PBEsol predicts that PdSr3As4 (No. 71) has a minimum optical phonon frequency ω_min at the Γ point (imaginary modes negative) of 53.28 1/cm. GW (G0W0@HSE06) predicts that AlCsH2 (No. 63) has a calculated direct band gap of 2.174 eV. PBEsol predicts that LuMgNO (No. 26) (in the MgLaNO lattice) has a static dielectric constant of 12. PBEsol+SOC predicts that Th2N2Se (P-3m1) (+1% uniaxial strain along [1-100]) has an energy difference ΔE with respect to the unstrained lattice of 0.900 meV per atom and a uniaxial stress σ (positive in tension) of 1.475 GPa. EV93 gives Ba2SrO3 (P-3m1) an orientationally averaged effective hole mass (harmonic average) of 1.645 m₀. r2SCAN+rVV10+SOC predicts that Rb2KTlI4 (P2/m) has a ΔH_f of -1.6 eV per atom. HSE06 predicts that InSc3Cd2O8 (No. 166) (remark: doubtful: it includes the strain energy of another functional's geometry) has an energy relative to the composition-weighted average of CdIn2O4 and CdSc2O4 in their Fd-3m forms of 15.39 meV per atom. PET-MAD-S 1.6 (machine-learned potential) gives potassium oxide (No. 136) a minimum optical phonon frequency ω_min at the Γ point (imaginary modes negative) of -49.50 1/cm. vdW-DF2 predicts that Al2Ru (No. 139) (-2.25% uniaxial strain parallel to [110]) has an energy difference ΔE with respect to the unstrained lattice of 5.864 meV per atom and a uniaxial stress σ (positive in tension) of -5.623 GPa. PBEsol predicts that NiAs-type scandium monotelluride ((11-20) biaxial strain, ε = +1%) has a cell volume per atom of 25 A^3/atom. r²SCAN predicts that sodium thioantimonate (No. 215) has a cell volume per atom of 29 A^3/atom. When Na3SbS4 (P-421c) is measured, the volume is 23.39 Å³/atom (diffraction). r2SCAN+D3(BJ) predicts that RuNO2F6 (No. 65) (6 GPa) has a calculated band-gap energy of 1.8 eV. r²SCAN predicts that Ag5Sr (No. 191) ((11-20) biaxial strain, ε = -3%) has a cell volume per atom of 21 A^3/atom. When unstrained Ag5Sr (P6/mmm) is measured, the volume is 21.29 Å³/atom (diffraction). PET-OMat-S (machine-learned potential) predicts that ordered Hf0.5Ti1.5SiC3 (No. 156) ((0001) biaxial strain, ε = +1.5%) has an energy difference ΔE with respect to the unstrained lattice of 5.225 meV per atom and an average in-plane normal stress (+ tensile, − compressive) of 4.270 GPa. HSE06 predicts that Ta2SiC (No. 166) has a minimum optical phonon frequency ω_min at the Γ point (imaginary modes negative) of 114.2 1/cm. r²SCAN gives ScGa4AlAs6 (P3m1) a crystallographic density D_x of 4.681 g/cc, an average nearest-neighbor distance ⟨d_NN⟩ of 2.469 angstrom, a lattice constant a of 4.036 angstrom, a lattice constant c of 20.12 angstrom and a ⟨d⟩ from the As site to its 4 NNs of 2.488 angstrom. EAM (force field) predicts that Fe2Pt3 (I4/mmm) (remark: without LO-TO splitting) has a top zone-centre optical mode of 231 1/cm. BLYP gives Ru6Al2NbTi3 (No. 12) (remark: doubtful: it includes the strain energy of another functional's geometry) an energy relative to the composition-weighted average of TiNbRu2 and TiAlRu2 in their P4/mmm forms of -65.70 meV per atom. MACE-MPA-0+D3(BJ) (machine-learned potential) gives ordered RbCuS0.5Se0.5 (No. 38) (remark: without LO-TO splitting) a top zone-centre optical mode of 402 1/cm. r²SCAN predicts that Ta2VN3 (Amm2) has a crystallographic density D_x of 12.48 g/cc, an average nearest-neighbor distance ⟨d_NN⟩ of 2.163 angstrom, a lattice constant a of 2.816 angstrom, a b-axis length of 2.890 angstrom, a lattice constant c of 14.87 angstrom and a ⟨d⟩ from the V site to its 6 NNs of 2.152 angstrom. PBEsol predicts that SrAg2SiS4 (I222) has an average electron effective mass of 0.26 m₀. LDA predicts that samarium oxysulfide (No. 164) has an average DOS within approximately ±0.2 eV of the Fermi level of 3.235 states/eV per atom, a degree of spin polarisation around E_F of 100 % and a maximum site-projected spin moment of 5.109 Bohr magnetons. HSE06 predicts that CrAg5 (Cmmm) has a total magnetic moment per atom of 0.0 μ_B/atom. PBEsol+DMFT predicts that PdB2O4 (No. 15) (in the ZnB2O4 lattice) has a largest screened d-shell local moment in the paramagnetic phase of 1.666 Bohr magnetons and a max. d-shell μ_inst of 1.746 Bohr magnetons.